First-principles data

1. rock salt MgTe: r2SCAN+rVV10 volume 26.0 Å³/atom; vs lab value: MgTe (P63mc): volume = 33.00 Å³/atom (diffraction)
2. Ba3CaMoO7 (space group P2_1/m): r2SCAN with independent particles and HSE06's gap, at 589 nm birefringence at 589 nm, if that lies below the direct gap 0.030, refractive index at 589 nm, if that lies below the direct gap 2.19
3. Rb2Ga2As2O7 (space group P-3m1): HSE06 energy of formation -1.73 eV/atom
4. Li2(BF4)(BH4) (space group I-42d): r2SCAN volume 11.2 Å³/atom
5. Mg2InGa (space group P4/mmm): r2SCAN, from the optical spectrum plasma energy of the free electrons 9.51 eV
6. Y2CrO6 (space group C2/c): r2SCAN energy of formation -3.01 eV/atom
7. LiSc3Zn8 (space group Pmmm): r2SCAN+rVV10 volume 16.5 Å³/atom
8. Cs2TiBr6 (space group Fm-3m): r2SCAN+rVV10 change of the mean refractive index with pressure 74.20 10⁻³ per GPa, largest stress-optic coefficient 41.26 per TPa, largest acousto-optic figure of merit for longitudinal sound 161.73 10⁻¹⁵ s³/kg, largest Brillouin figure n⁷p²/ρv 805 10⁻⁹ m² s/kg
9. ScTe (space group Fm-3m): r2SCAN+rVV10 density 5.70 g/cm³, energy above competing phases 76 meV/atom, cohesive energy 4.65 eV/atom, states at Fermi level 0.73 per eV per atom; vs lab value: ScTe (hexagonal, P63/mmc): density = 5.65 g/cm³ (298 K)
10. GaSi2P (space group R3m): the Wannier-Mott model (on r2SCAN's masses and permittivity) (remark: by the Wannier-Mott model) calculated binding energy of the exciton that the optical gap counts 0.01 eV
11. PdAl2 (space group Fm-3m): PBE calculated band gap 0.00 eV
12. 2H-TaS2 (space group P6_3/mmc): optB86b-vdW energy of formation -1.13 eV/atom; vs lab value: formation enthalpy = -354 kJ/mol (powder, Kubaschewski's thermochemical tables)
13. ThAgAsO (space group P4/nmm): HSE06 calculated band gap 0.41 eV
14. ZnTe (space group P4_2/mnm): r2SCAN+rVV10 calculated Kane energy of the transition across the least direct gap 9.27 eV, calculated height of the onset of absorption above the band gap 0.06 eV
15. SrGe2S5 (space group Fd-3m), gap: HSE06: the Bethe-Salpeter equation (on r2SCAN's bands) binding energy of the lowest singlet exciton by the Bethe-Salpeter equation 0.507 eV, height of the first bright exciton above the lowest singlet 395 meV, separation of the lowest singlet from the first that isn't dark 395 meV, total oscillator strength of the first bright exciton 0.35 per nm³, best-polarised oscillator strength of the first bright exciton 0.4 per nm³, height of the lowest singlet exciton above the lowest triplet 151.9 meV
16. TbFe2B2 (space group I4/mmm): PBEsol energy of formation -0.48 eV/atom
17. MgPd6SnB (space group P42/mmc): r2SCAN density 9.82 g/cm³, energy above competing phases -6 meV/atom, cohesive energy 4.50 eV/atom, states at Fermi level 0.36 per eV per atom
18. K2SrAu3Sb3 (space group P6_3/mcm): r2SCAN+rVV10 density 6.99 g/cm³, energy above competing phases 39 meV/atom, cohesive energy 3.22 eV/atom, states at Fermi level 0.64 per eV per atom
19. SbO2F (space group Cc): r2SCAN+D4 volume 12.4 Å³/atom
20. α-HfNI: a calculation of effective masses (r2SCAN on HSE06+D3's structure, without spin-orbit coupling) mean hole mass 0.40 mₑ, density-of-states mass of the electrons 1.24 mₑ, electron mass in the lightest direction 0.29 mₑ, electrons' distance to the next band at their edge 1.65 eV, density-of-states mass of the holes 0.61 mₑ, hole mass in the lightest direction 0.17 mₑ
21. Li2CaMgCl6 (space group C2/c): r2SCAN (remark: without LO-TO splitting) top optical phonon 396 cm-1
22. Ag2SrSiTe4 (space group I222): r2SCAN energy of formation -0.57 eV/atom
23. Li3H2 (space group P63/mmc): r2SCAN width of the clear window above the lowest plasmon 0.17 eV, width of the hyperbolic range of photon energy 0.84 eV, chroma C* 11, lightness L* 46, redness a* 11, yellowness b* -1
24. TlTaO3 (space group Pm-3m): r2SCAN energy of formation -2.38 eV/atom
25. ScHfN2 (space group R-3m): r2SCAN width of the clear window above the lowest plasmon 0.48 eV, width of the hyperbolic range of photon energy 0.00 eV, chroma C* 99, lightness L* 89, redness a* -8, yellowness b* 99
26. Cd(SCN)2 (space group P2_1/c): r2SCAN static permittivity 9.5
27. NaSnP (space group R3m): r2SCAN electronic permittivity 8.97, lowest optical vibration at Γ 99 cm⁻¹, highest vibration at Γ, with the longitudinal shift 323 cm⁻¹, frequency of Na in step with its own copies 118 cm⁻¹
28. Cs2AgGaF6 (space group C2/m): HSE06 calculated least direct gap 4.99 eV
29. NaMgBO3 (space group P2_13): r2SCAN energy of formation -2.61 eV/atom
30. AgAuSe (space group Cmme): r2SCAN mean electron mass 0.20 m_e
31. ZnP5S3 (space group P-1), gap: HSE06, wavelength: 589, thickness: 500: an independent-particle absorption spectrum (r2SCAN+rVV10, shifted to HSE06's gap) calculated height of the onset of absorption above the band gap 0.04 eV, refractive index at 589 nm 2.93, birefringence at 589 nm 0.594
32. Sn2AsS (space group R-3m): r2SCAN density 5.98 g/cm³, energy above competing phases 98 meV/atom, states at Fermi level 0.47 per eV per atom